BaRu<sub>2</sub>O<sub>6</sub> in P-31m, double counting: following, kelvin: 600
functional: PBEsol+DMFT at 600 K
percentage of magnetic-ion-derived states at the poorer edge of the DMFT gap E<sub>g</sub>, reported as 0 if E<sub>g</sub> is zero or set by a wide band: 0.0 %

Lu<sub>7</sub>Ni<sub>2</sub>Te<sub>2</sub> in Imm2
functional: DFT (r2SCAN)
mass per unit volume: 9.90 g/cm3
E<sub>compound</sub> − E<sub>competing</sub> phases: -16 meV atom⁻¹
atomisation energy per atom: 4.72 eV/atom
total DOS at the Fermi energy: 0.68 per eV per atom

Te<sub>6</sub>BrCl<sub>2</sub> in C2/m
functional: r2SCAN+rVV10
magnetic moment: 0.0 Bohr magnetons per atom

AgMnF3 in Imma
functional: r2SCAN+U
E<sub>f</sub>: -2.2 eV/atom

chalcopyrite CuAlS2 in I-42d
functional: r2SCANh
theoretical E<sub>g</sub>: 3.0 eV
experiment: band gap 3.49 eV (300 K, optical)

Cr(BF<sub>4</sub>)F in C2
functional: r2SCAN+U
E<sub>f</sub>: -2.9 eV/atom

AlPO4 in Cm
functional: DFT-PBE
mass per unit volume: 1.77 g/cm3
E<sub>compound</sub> − E<sub>competing</sub> phases: 36 meV atom⁻¹
atomisation energy per atom: 5.83 eV/atom
experiment: AlPO4 (phase not stated): density 2.59 g/cm³ (298 K, hexagonal)

LaYPdTe2S in Cmcm
functional: hybrid DFT (HSE06)
theoretical E<sub>g</sub>: 0.8 eV

Tl<sub>2</sub>PbSnS<sub>4</sub> in P2<sub>1</sub>
functional: r2SCAN+rVV10
volume: 27 Å³ per atom

Hf<sub>3</sub>NiPd<sub>2</sub>Al<sub>3</sub> in P-62m
functional: DFT (r2SCAN)
volume: 17 Å³ per atom

Na2Mn2As2O7(AsO4) in C2
functional: r2SCAN+U
remark: the magnetic order is undecided
largest local moment: 3.84 μ_B
magnetisation μ<sub>0M</sub>: 0.42 T
magnitude of the spin polarisation P at the Fermi energy: 100 %
energy gain of the FM state over the most stable alternative spin configuration: 3 meV per magnetic atom

Li<sub>2</sub>TiGeO<sub>5</sub> in P4/nmm
functional: r2SCAN+rVV10
volume: 11 Å³ per atom

Sc<sub>2</sub>Ta<sub>6</sub>Be<sub>2</sub>C<sub>9</sub> in R-3m
functional: DFT (r2SCAN)
magnetic moment: 0.0 Bohr magnetons per atom

Lu<sub>2</sub>Hf<sub>2</sub>BS<sub>3</sub> in P-3m1
functional: DFT-PBE
G: 81.2 GPa
E-modulus: 199 GPa

Li<sub>2</sub>AlCrO<sub>4</sub> in P2/m, u: 6.0, double counting: following, kelvin: 600
functional: PBEsol+DMFT at 600 K with U = 6 eV
percentage of magnetic-ion-derived states at the poorer edge of the DMFT gap E<sub>g</sub>, reported as 0 if E<sub>g</sub> is zero or set by a wide band: 79 %

NaYbO2 in R-3m
functional: the Hubbard-I limit (on PBEsol, with multiplets scaled to measurement)
energy to transfer an electron from the filled bands into the 4f shell: 4.1 eV
lanthanide valence in the Hubbard-I approximation: 3

BaSr3Fe4O11 in Cmmm
functional: r2SCAN+U
E<sub>f</sub>: -2.3 eV/atom

Li2V3O7 in P1
functional: DFT (r2SCAN)
volume: 10 Å³ per atom

RaN<sub>2</sub> in C2/c
functional: DFT (r2SCAN)
magnetic moment: 0.0 Bohr magnetons per atom

pyrite-type PdAs<sub>2</sub>
functional: DFT (r2SCAN)
incompressibility: 122 GPa

NiRhOF<sub>7</sub> in C2/m
functional: r2SCAN+U
E<sub>f</sub>: -1.6 eV/atom

Na<sub>3</sub>Lu<sub>5</sub>Au<sub>2</sub>O<sub>10</sub> in R-3m
functional: DFT (r2SCAN)
E<sub>f</sub>: -2.8 eV/atom

YMgCo<sub>2</sub>Ni<sub>2</sub> in Imm2
functional: DFT (r2SCAN)
mass per unit volume: 6.74 g/cm3
E<sub>compound</sub> − E<sub>competing</sub> phases: 29 meV atom⁻¹
atomisation energy per atom: 4.29 eV/atom
total DOS at the Fermi energy: 0.43 per eV per atom

K<sub>2</sub>MnCl<sub>6</sub> in Fm-3m
functional: r2SCAN+U
theoretical E<sub>g</sub>: 1.1 eV

BaPbHgF<sub>6</sub> in P3m1
functional: DFT (r2SCAN)
magnetic moment: 0.0 Bohr magnetons per atom

T2-MgAl<sub>2</sub>C<sub>2</sub>
functional: DFT-PBE
G: 89 GPa
E-modulus: 219 GPa

Ti<sub>4</sub>TaN<sub>5</sub> in I4/mmm
functional: DFT (r2SCAN)
volume: 10 Å³ per atom

LiAg<sub>3</sub>VO<sub>4</sub> in C2/m
functional: r2SCAN+rVV10
mass per unit volume: 5.97 g/cm3
E<sub>compound</sub> − E<sub>competing</sub> phases: 35 meV atom⁻¹
atomisation energy per atom: 4.53 eV/atom

LuSeF in P4/nmm
functional: hybrid DFT (HSE06)
theoretical direct band gap: 1.97 eV

Na13Ca2U2P3 in P-3m1
functional: DFT (r2SCAN)
largest local moment: 2.16 μ_B
magnetisation μ<sub>0M</sub>: 0.00 T
magnitude of the spin polarisation P at the Fermi energy: 0.0 %
energy gain of the FM state over the most stable alternative spin configuration: -24 meV per magnetic atom

Tl<sub>2</sub>CuBeCl<sub>6</sub> in P2<sub>1</sub>/m
functional: r2SCAN+rVV10
magnetic moment: 0.0 Bohr magnetons per atom

NaCrSnO<sub>4</sub> in Pm
functional: DFT (r2SCAN)
mass per unit volume: 4.73 g/cm3
E<sub>compound</sub> − E<sub>competing</sub> phases: 71 meV atom⁻¹
atomisation energy per atom: 4.78 eV/atom